First-principles data

Within r2SCAN meta-GGA, a (110) film of Ti5Ru3 (about 9 Å thick, with Fe for the outermost Ru) is found to have a vacuum work function of 4.17 eV. An ultrathin sheet of beta-indium monoselenide (1L nanosheet) was studied in HSE06@PBE, where its calculated VBM–CBM gap equals 2.30 eV. Experiment gives InSe (P63/mmc) a band gap of 1.34 eV (as the energy of the lowest free exciton, at 17 K, by optical absorption, on a single crystal). The (1 1 0) surface plane of Ag3Al7 (C2/m) (5.8 Å thick film) was studied in HSE06 hybrid DFT (remark: doubtful), where its electronic density of states near the Fermi level (within about 0.2 eV) equals 0.248 states/eV per atom. Within vdW-DF3-opt2, the (1 0 0) surface plane of SrZn2Al5 (Immm) (10.4 Å thick film) is found to have a vacuum work function of 3.92 eV. RhSbS3 (P21/m) was studied in DFT-LDA, where its ΔHf equals -0.46 eV per atom. Ag_Cu in SrCu2Si2 (I4/mmm) (substituted fraction x = 1/10) was studied in r2SCAN meta-GGA, where its electronic density of states near the Fermi level (within about 0.4 eV) equals 0.317 states/eV per atom. K2BC3N3 (Fdd2) was studied in B3LYP, where its calculated widest band gap in the vicinity of the Fermi level equals 4.319 eV and its calculated HOMO-LUMO energy gap ΔEHL equals 3.914 eV. V_Ga^0 in Hf2GaC (R-3m) (28-atom host supercell) was studied in HSE06 hybrid DFT, where its electronic density of states near the Fermi level (within about 0.4 eV) equals 0.285 states/eV per atom. Ge_Hf^0 in HfZrGe2O8 (Pm) (48-atom supercell, elemental reference states) was studied in OFR2 (remark: doubtful: it includes the strain energy of another functional's geometry), where its formation energy E_f equals 6.00 eV. Within HSEsol, Cu2HgBr3I (Cm) is found to have a calculated widest band gap in the vicinity of the Fermi level of 1.528 eV and a calculated HOMO-LUMO energy gap ΔEHL of 1.528 eV. Within WC, the (0 0 1) surface plane of PtCu (I41/amd) (20.9 Å thick film) (remark: doubtful: it includes the strain energy of another functional's geometry) is found to have a surface formation energy of 2.09 J/m². Within r2SCAN meta-GGA, the (11-20) surface plane of V4N2PAs (P-6m2) (7.5 Å thick film) is found to have a surface formation energy of 1.66 J/m². Within optB88-vdW, Nb_W (site 1 of 3) in W3MoS5Te3 (P3m1) (substituted fraction x = 1/9) (remark: doubtful: it includes the strain energy of another functional's geometry) is found to have a substitution energy E_sub of -1.23 eV. Within r2SCAN meta-GGA, V_As^0 (next to 3 B and 1 Ga) in GaBAs2 (P3m1) (36-atom host supercell) is found to have an average nearest-neighbor outward relaxation at the defect site of -0.649 Å and a largest displacement magnitude among host-lattice atoms of 2.657 Å. Within r²SCAN+rVV10, P substituting for C (next to 3 Ta and 3 W) in TaWMo2C4 (P3m1) (1 in 16) is found to have an electronic density of states near the Fermi level (within about 0.4 eV) of 0.305 states/eV per atom. Co_Al^0 in ScCoPdAl (F-43m) (32-atom supercell, elemental reference states) was studied in DFT (PBEsol), where its formation energy E_f equals 2.27 eV. Within r2SCAN meta-GGA, Sn_Mg in CaMgCu (P21/c) (substituted fraction x = 1/8) is found to have a unit-cell edge length a of 6.481 Å, a b-axis length of 5.701 Å, a c-axis length of 7.929 Å, an average distance from the impurity site to the 3 nearest atoms of 2.762 Å and a relative change in volume per atom of -0.820 %. The (1 1 0) surface plane of B2 thorium monoselenide (5.1 Å thick film) was studied in TASK, where its vacuum work function equals 0.94 eV. The (10-10) surface plane of GaAl2P3 (P31m) (11.6 Å thick film) was studied in HSEsol, where its EA equals 3.78 eV. As_O in Ba3NiN2O (P4/mmm) (substituted fraction x = 1/4) was studied in DFT (PBEsol), where its calculated HOMO-LUMO energy gap ΔEHL equals 0.000 eV. Within EAM (force field), the (1 0 0) surface plane of PdAg3 (Pmmn) (9.3 Å thick film) is found to have a surface formation energy of 1.03 J/m². The (110) surface of BeZnS2 (I-42d) (7.2 Å film) was studied in HSE06 hybrid DFT, where its calculated VBM–CBM gap equals 4.33 eV. Within DFT (PBEsol), MnFe4Ni (Amm2) is found to have a net spin moment of 1.89 Bohr magnetons per atom. ScZr4N4 (I4/m) was studied in r2SCAN meta-GGA, where its electronic density of states near the Fermi level (within about 0.4 eV) equals 0.357 states/eV per atom. Within DFT (PBEsol), CaMgIn (I4/mmm) is found to have an electronic density of states near the Fermi level (within about 0.4 eV) of 0.680 states/eV per atom. Within DFT (PBEsol), the (1 1 1) surface plane of antifluorite potassium hexabromoiridate(IV) (11.7 Å thick film) is found to have an electronic density of states near the Fermi level (within about 0.2 eV) of 0.881 states/eV per atom. Within DFT (PBEsol), NpFe2Si2 (I4/mmm) is found to have a net spin moment of 0.54 Bohr magnetons per atom. Pt3ZrTeSe7 (P3m1) was studied in HSE06+D3(BJ) (remark: doubtful: the average over energy may be far from the value at the Fermi level itself, and can even change the other way), where its electronic density of states near the Fermi level (within about 0.4 eV) equals 0.186 states/eV per atom. Within HSE06 hybrid DFT, the (1 0 0) surface plane of Au3Ag (I4/mmm) (4.1 Å thick film) is found to have an electronic density of states near the Fermi level (within about 0.2 eV) of 0.234 states/eV per atom. N_O (3-fold site) in BaSrSe2O8 (R-3) (substituted fraction x = 1/32) was studied in r²SCAN+D3(BJ)-ATM, where its net spin magnetisation per cell equals 1 μ_B and its largest local magnetic moment (spin contribution) equals 0.636 μ_B. Within DFT (PBEsol), Zn substituting for Ga in LaAu5Ga2Sn (P4/mmm) (1 in 8) is found to have a substitution energy E_sub of 0.34 eV. An ultrathin sheet of In4SeS3 was studied in r2SCAN meta-GGA (remark: doubtful: the cell and its end members may not have kept one structure), where its alloy formation energy referenced to the corresponding InSe and InS sheets equals 2.652 meV per atom.